AgMoTeO6 in P-31c; r2SCAN meta-GGA; largest spin moment within a sphere: 0.42 μB
Sr3Cu2Al7 in R-3m; r2SCAN meta-GGA; reflectance (450 nm): 57 %; reflectance (550 nm): 61 %; reflectance (633 nm): 62 %; reflectance (650 nm): 61 %
Na2TlInF6 in R3; r2SCAN meta-GGA; field gradient Vzz (Tl): 9.28 ×10²¹ V/m²; field gradient's asymmetry (Tl): 0.00; field gradient Vzz (In): 0.81 ×10²¹ V/m²; field gradient's asymmetry (In): 0.00; quadrupole coupling size (In): 15.1 MHz; highest NQR line (In): 2.52 MHz
Sr5Au4Ge in P4/mmm; r2SCAN meta-GGA; permittivity at 633 nm (ε1): -4.8; permittivity at 633 nm (ε2): 5.0
TlSrUBr6 in P-31c; r2SCAN+U; site moments (U): 2.79 μB
tysonite lanthanum trifluoride in P-3c1; GW (G0W0@r2SCAN); theoretical least direct gap: 11.91 eV; quasiparticle weight at valence top: 0.79; quasiparticle weight at conduction bottom: 0.85; theoretical band gap with spin-orbit coupling: 11.74 eV; theoretical least direct gap with spin-orbit coupling: 11.81 eV [expt.: band gap = 10.0 eV (approximate value), optical gap = 10.1 eV (295 K, synchrotron VUV absorption edge)]
Hf4PdN2 in Cmcm; r2SCAN meta-GGA; interband ε2 (3 eV): 11; interband ε2 (5 eV): 7.6
HfZr4Ru in C2/m; r2SCAN meta-GGA; volume: 21 Å³/atom
CaPdIn4 in Cmcm; r2SCAN meta-GGA; formation energy: -0.5 eV/atom
Sr2La2MgTi3O12 in P1; r2SCAN meta-GGA; elastic constant (C24): 0.2 GPa; elastic constant (C25): 2.1 GPa; elastic constant (C26): -4.7 GPa; elastic constant (C34): 0.6 GPa; elastic constant (C35): 0.1 GPa; elastic constant (C36): -11.0 GPa
CaYMgAl in P4mm; r2SCAN meta-GGA; field gradient Vzz (Mg): 0.66 ×10²¹ V/m²; field gradient's asymmetry (Mg): 0.00; quadrupole coupling size (Mg): 3.20 MHz; highest NQR line (Mg): 0.960 MHz; field gradient Vzz (Al): -1.01 ×10²¹ V/m²; field gradient's asymmetry (Al): 0.00
AgGaAl5 in P4/mmm; r2SCAN meta-GGA; width of hyperbolic range: 0.00 eV; mean interband ε2 from 800 to 2500 nm: 57
AgMgGaSe3 in Cm; r2SCAN+rVV10; distance to the next valence band: 0.60 eV
YAc(BO3)2 in C2/c; r2SCAN meta-GGA; quadrupole coupling size (B): 2.64 MHz; highest NQR line (B): 1.32 MHz
NbPd12Zn3 in P4/mmm; r2SCAN meta-GGA; states at the Fermi level per eV per atom of its element (Nb 4d): 0.96; states at the Fermi level per eV per atom of its element (Pd 4d): 0.84; states at the Fermi level per eV per atom of its element (Zn 3d): 0.019
BaZn2Ti2O7 in Imm2; r2SCAN meta-GGA; bulk over shear modulus: 2.84; longitudinal sound speed: 5.49 km/s; transverse sound speed: 2.69 km/s; mean sound speed: 3.02 km/s; Debye temperature: 386 K; minimum lattice thermal conductivity: 1.1 W/(m K)
AgAuIn4 in P4/mmm; r2SCAN meta-GGA; field gradient Vzz (Ag): -0.43 ×10²¹ V/m²; field gradient's asymmetry (Ag): 0.00; field gradient Vzz (In): 0.74 ×10²¹ V/m²; field gradient's asymmetry (In): 0.54; quadrupole coupling size (In): 13.9 MHz; highest NQR line (In): 2.26 MHz
manganosite (manganese monoxide); r2SCAN+SOC; magnetic anisotropy constant: -1.95 MJ/m³; magnetic anisotropy energy: -0.27 meV per magnetic atom
Ti8Au2C3N3 in P-3m1; r2SCAN meta-GGA; mean Bader basin volume (Ti): 8.5 Å³; mean Bader basin volume (Au): 23.3 Å³; mean Bader basin volume (C): 12.5 Å³; mean Bader basin volume (N): 11.5 Å³
K2PuCl6 in C2/m; r2SCAN+U; mean Bader charge (K): 0.89 e; mean Bader charge (Pu): 2.27 e; mean Bader charge (Cl): -0.68 e
Mg2CoBr6 in P-31m; r2SCAN+U+rVV10 shifted to the HSE06 gap; refractive index at long wavelengths: 1.88; electronic permittivity: 3.54; refractive index at 589 nm: 1.92; birefringence at long wavelengths: 0.034; birefringence at 589 nm: 0.037; Abbe number: 32
RbZnNpTe3 in Cmcm; r2SCAN+rVV10; site moments (Np): 3.84 μB
Au8ZnGa2 in P-1; r2SCAN meta-GGA; elastic constant (C44): 28.1 GPa; elastic constant (C55): 30.9 GPa; elastic constant (C66): 33.1 GPa; elastic constant (C14): -0.3 GPa; elastic constant (C15): 4.9 GPa; elastic constant (C16): 2.8 GPa
NbMoIr6 in P-6m2; r2SCAN meta-GGA; nearest neighbours (Ir–Ir): 2.71 Å; nearest neighbours (Mo–Ir): 2.72 Å; nearest neighbours (Nb–Ir): 2.74 Å